Sc2NbSbO8 (space group Cm) by r²SCAN+D3(BJ) => calculated band gap 3.8 eV
Pt2CuAl6 (space group P-3m1), at 4 GPa by DFT (r2SCAN) => density of states within about 0.2 eV of the Fermi level 0.323 states/eV per atom
AgAlCu (space group P3m1), -1.2% uniaxial strain along [0001] by DFT (PBE) => density of states within about 0.2 eV of the Fermi level 0.305 states/eV per atom, mean Fermi velocity 9.146 10⁵ m/s
wurtzite InP (space group P63mc) by DFT (PBEsol) => calculated band gap 0.6 eV; vs lab value: InP (P63mc): band gap = 1.42 eV (nanostructure, 300 K, photoluminescence)
ordered Mg0.5Zn0.5O (space group Pmc21), +2% uniaxial strain along [100] by DFT (r2SCAN) => longest distance from Mg to its first shell of neighbours 1.981 Å, mean transverse strain -0.757 %
GeSb2Se2Te2 (space group R3m), +2% uniaxial strain along [11-20], other dimensions held by rev-vdW-DF2 (remark: doubtful: the gap is so narrow that the bands may be crossed or inverted) => calculated band gap 0.1 eV
Hf3N3P5Sn3 (space group P-6) by DFT (PBEsol) => density 5.656 g/cm³, mean distance to the nearest neighbour 2.213 Å, lattice constant a 9.945 Å, lattice constant c 3.731 Å, mean distance from the Hf site to its 2 nearest neighbours 2.059 Å
eta2-AlCu by DFT (PBE) => volume 14 Å³/atom; vs lab value: volume = 14.03 Å³/atom (diffraction)
CdSnO2 (space group P4mm) by MACE-MPA-0+D3(BJ) (machine-learned potential) => volume 16 Å³/atom
spinel Cr2FeS4 (space group Fd-3m) by rev-vdW-DF2 => density of states within about 0.4 eV of the Fermi level 0.496 states/eV per atom, spin polarisation near the Fermi level 87.76 %, largest spin moment on one atom 3.038 μB; vs lab value: ordered moment = 4.2 μB (powder, for Fe, neutron diffraction)
SSb2Te2 (space group Cm), at 6 GPa by r²SCAN+D3(BJ) => lattice constant a 14.31 Å, lattice constant b 4.005 Å, lattice constant c 9.120 Å, density 6.756 g/cm³, mean distance to the nearest neighbour 2.703 Å, shortest distance from Sb to its first shell of neighbours 2.475 Å
NaCuSe (space group P4/nmm), +2% uniaxial strain along [110] by DFT (r2SCAN) (remark: without LO-TO splitting) => top optical phonon 195 cm-1
Cu3O4Zn (space group Pmm2) by SevenNet-l3i5 (machine-learned potential) => lowest optical phonon at the zone centre (negative if imaginary) 54.31 cm⁻¹
Sn3SeTe2 (space group P-3m1), at 2 GPa by DFT (PBEsol) => volume 28 Å³/atom
Ge3Se3SnTe (space group Pm) by rVV10 => mean electron mass 0.27 m_e
Z-phase CrNNb by DFT (r2SCAN) (remark: without LO-TO splitting) => top optical phonon 569 cm-1
In3GaSb4 (space group P3m1), +3% biaxial strain in the (0001) plane by DFT (PBEsol) (remark: doubtful) => density of states within about 0.2 eV of the Fermi level 0.049 states/eV per atom, energy relative to the unstrained cell 16.38 meV/atom
ClIn2P (space group P-6m2) by rev-vdW-DF2 => lattice constant a 4.182 Å, lattice constant c 17.83 Å, density 3.640 g/cm³, mean distance to the nearest neighbour 2.666 Å
HLiNb2O6 (space group R3) by DFT (PBEsol) => hole mass (harmonic mean over directions) 1.706 m_e
BaNCTeCl (space group P21/m), -1.2% biaxial strain in the (100) plane by HSE06@PBE => calculated band gap 3.4 eV
Li3Se2Tl (space group Cmme) by rSCAN (remark: doubtful: it includes the strain energy of another functional's geometry) => energy of formation -0.8 eV/atom
KOSY (space group Pmm2) by SevenNet-0+D3(BJ) (machine-learned potential) => volume 27 Å³/atom
Al3As3GaSb (space group Pmm2) by PBEsol+D3(BJ) (remark: doubtful: it includes the strain energy of another functional's geometry) => energy of formation -0.2 eV/atom
HfZrN2 (space group P4/mmm), +0.8% biaxial strain in the (001) plane by MACE-MPA-0 (machine-learned potential) => volume 12 Å³/atom
Co3DyO6 (space group Cmmm) by PBE+U => volume 11 Å³/atom
GdYN2 (space group P4/mmm) by DFT (PBEsol) => lattice constant a 3.457 Å, lattice constant c 4.891 Å, density 7.788 g/cm³, mean distance to the nearest neighbour 2.445 Å
HfPtSe4 (space group P2/m) by rVV10 => shear modulus (Hill average) 19.47 GPa, Young's modulus (Hill average) 49.92 GPa, Poisson's ratio (Hill average) 0.282
Ba2TiRuO6 (space group Pmm2) by hybrid DFT (HSE06) => net moment 0.2 μB/atom
Gd4Ge5Ir9 (space group R-3m) by PBE+U => volume 18 Å³/atom
ScPb2TaO6 (space group Amm2), -1% biaxial strain in the (001) plane by PET-OMat-S (machine-learned potential) => lowest optical phonon at the zone centre (negative if imaginary) 48.93 cm⁻¹
Al2Co8NbTi (space group R3m) by DFT (r2SCAN) (remark: doubtful) => net moment 0.8 μB/atom
ordered CdS0.5Se0.5 (space group P4/mmm) by PBEsol+D3 (remark: without LO-TO splitting) => top optical phonon 221 cm-1